Computed values

compound, symmetry, system, observed, functional, computed widest gap near the Fermi level [eV], computed gap between filled and empty levels [eV]
tetradymite-type Sb2SeTe2, -, "S replacing Se, site fraction 1/13", "undoped Sb2SeTe2 (R-3m): band gap 0.34 eV (296 K, optical transmission)", AK13, 0.646, 0.646
AgNCO, P21/m, -, -, GW (G0W0@r2SCAN), 3.909, 3.909